Calculated properties

Cs2Pb2O3 (space group R-3m); HSE06; atomic volume 27.8 Å³/atom
LiCaAuSn intermetallic (space group F-43m); PBEsol; net magnetization 0.00 μB per atom
MgTiIr2 (space group Fm-3m); r²SCAN; density 13.02 g/cm3; E<sub>compound</sub> − E<sub>competing</sub> phases -80 meV per atom; E<sub>coh</sub> 6.02 eV per atom
N1 S1 Sc2 (space group R-3m); phonons alone in r2SCAN, at 300 K; r2SCAN electron mean free path at room temperature 6.0 nm
Ra2SrCl6 (space group P-62m); r2SCAN+rVV10 (remark: without LO-TO splitting); highest optical phonon frequency at Γ 230 cm-1
In<sub>2</sub>Ga<sub>4</sub>O<sub>9</sub> (indium gallium oxide) (space group P-3c1); r²SCAN; hole effective mass in the heaviest direction 4.64 mₑ; splitting between the top two valence bands at the VBM 0.06 eV; smallest vertical gap to the next band up among states near the conduction band edge 1.41 eV; smallest separation ΔE<sub>min</sub> to the next band for near-edge hole states 0.00 eV; splitting between the spin-up and spin-down conduction band minima 0.00 eV; depth of the highest opposite-spin valence state below the valence band maximum 0.00 eV
LaPdIn4 (space group Cmcm); r²SCAN; calculated electronic band gap 0.00 eV
potassium iodate (space group R-3); r²SCAN; density 3.72 g/cm3; E<sub>coh</sub> 3.08 eV per atom [experiment: KIO3 (P1): density = 3.979 g/cm³]
GaGeS (space group R-3m); HSE06; calculated smallest direct gap 0.78 eV
delafossite YCuO<sub>2</sub> (space group R-3m); r²SCAN; density 5.00 g/cm3; E<sub>compound</sub> − E<sub>competing</sub> phases 21 meV per atom; E<sub>coh</sub> 6.02 eV per atom
lithium hexafluorotantalate (space group R-3); r²SCAN; atomic volume 13.3 Å³/atom
AcGaO (actinium gallium oxide) (space group I4<sub>1</sub>/amd); r2SCAN+rVV10; width of the transparency window above the lowest plasmon 0.02 eV; hyperbolic bandwidth 1.20 eV; C* value in CIELAB colour space 15; lightness L* 65; CIELAB red–green component -11; yellowness (b*) 9
molybdic oxide (space group P31m); r²SCAN; density 3.89 g/cm3; E<sub>compound</sub> − E<sub>competing</sub> phases 11 meV per atom; E<sub>coh</sub> 5.60 eV per atom [experiment: MoO3 (Pnma): density = 4.7 g/cm³ (298 K); MoO3 (orthorhombic, Pnma): cohesive energy = 2136 kJ/mol (atomization energy at 0 K)]
NaRhF4 (space group Cmmm, No. 65); r2SCAN+rVV10; atomic volume 12.9 Å³/atom
LuSBr (space group Pmmn); r2SCAN with independent particles and HSE06's gap, where absorption reaches 1 per μm (remark: 0.61 eV above the gap); photon energy at α = 1 × 10⁴ cm⁻¹ 4.51 eV
ordered Mg<sub>0.5</sub>Zn<sub>0.5</sub>O (space group R-3m); HSE06; calculated smallest direct gap 4.83 eV; density 5.31 g/cm3; E<sub>compound</sub> − E<sub>competing</sub> phases 64 meV per atom [experiment: Mg0.5Zn0.5O (alloy, P63mc): band gap = 4.5 eV (film)]
Nb<sub>3</sub>Ru intermetallic (space group Fm-3m); r²SCAN; density 9.48 g/cm3; E<sub>compound</sub> − E<sub>competing</sub> phases 14 meV per atom; E<sub>coh</sub> 6.63 eV per atom; Fermi-level density of states 0.57 per eV per atom
Cl2 F1 K1 (space group P-6m2); an optimally tuned hybrid (PBE-based); excess of the minimum direct energy gap over E<sub>g</sub> as predicted by the optimally tuned hybrid 0.00 eV; tuned short-range exact-exchange admixture 58.8 %; ⟨r²⟩ − ⟨r⟩² of the Wannier function used for tuning 2.37 Å²
silver(I) bromide (space group R-3m); vdW-DF-cx; net magnetization 0.00 μB per atom
I1 In1 S4 Sb2 (space group C2/m); r2SCAN+rVV10; static k value 50.0
rhombohedral perovskite caesium germanium bromide; r2SCAN+rVV10, for one domain at 0 K; absolute c-axis piezoelectric strain coefficient d<sub>33</sub> 29.9 pC/N
Cs<sub>4</sub>CuAgP<sub>2</sub> (cesium copper silver phosphide) (space group C2/m), temperature: 300; Boltzmann equation in r2SCAN; mean κ<sub>lat</sub> at room temperature obtained by solving the phonon Boltzmann equation with r2SCAN force constants 0.65 W/(m·K)
Cs2GeBrCl3 (space group Cm); r2SCAN+rVV10; max. Brillouin FOM (n⁷p²/ρv) 4419.4 10⁻⁹ m² s/kg; pressure dependence of the mean index of refraction d⟨n⟩/dP 91.28 10⁻³ per GPa; maximum stress-optic coefficient 82.37 per TPa; maximum acousto-optical figure of merit n⁶p²/(ρv³) for longitudinal sound waves 343.5 10⁻¹⁵ s³/kg
N2 Se1 Zr2 (space group P6<sub>3</sub>/mmc); r2SCAN+rVV10; density 6.32 g/cm3; E<sub>compound</sub> − E<sub>competing</sub> phases -162 meV per atom; E<sub>coh</sub> 6.80 eV per atom
Al1 C2 Li1 N4 (space group C2/m); r²SCAN (remark: without LO-TO splitting); highest optical phonon frequency at Γ 2173 cm-1
cubic double perovskite barium yttrium tantalate; r²SCAN; calculated electronic band gap 4.00 eV [experiment: band gap = 4.6 eV (powder, diffuse reflectance)]
Na2LiSbS4 (space group I-42m); r2SCAN, of the electrons alone, at long wavelengths; refractive index 2.150; optical birefringence 0.084
K2Au3BH4 (space group P3); r2SCAN+rVV10; lowest principal plasma energy 0.49 eV; flat-surface solar absorptance 45 %; −ε′/ε″ (633 nm) 0.80; optical reflectivity at a wavelength of 633 nm 48 %; visible light transmittance of a film 10 nm thick 75 %; polarization contrast in reflectance at 633 nm 53 points
ordered ZnTe<sub>0.25</sub>S<sub>0.75</sub> (space group P-43m); r²SCAN; high-frequency relative permittivity 6.08; lowest zone-centre optical mode frequency 78 cm-1; max. Gamma-point phonon frequency (incl. LO/TO splitting) 317 cm-1; reciprocal effective permittivity for polarons (1/ε∞ − 1/ε0) 0.0581
Rb<sub>2</sub>CuRhBr<sub>6</sub> (rubidium copper rhodium bromide) (space group I4); r2SCAN+rVV10; atomic volume 27.2 Å³/atom
Cs<sub>2</sub>AuF (cesium gold fluoride) (space group Pmmm); r²SCAN; pressure dependence of the mean index of refraction d⟨n⟩/dP 50.09 10⁻³ per GPa; maximum stress-optic coefficient 36.46 per TPa; maximum acousto-optical figure of merit n⁶p²/(ρv³) for longitudinal sound waves 125.27 10⁻¹⁵ s³/kg; max. Brillouin FOM (n⁷p²/ρv) 433.4 10⁻⁹ m² s/kg
Sc<sub>2</sub>TlC (scandium thallium carbide) (space group P-3m1); r²SCAN; formation energy per atom -0.58 eV per atom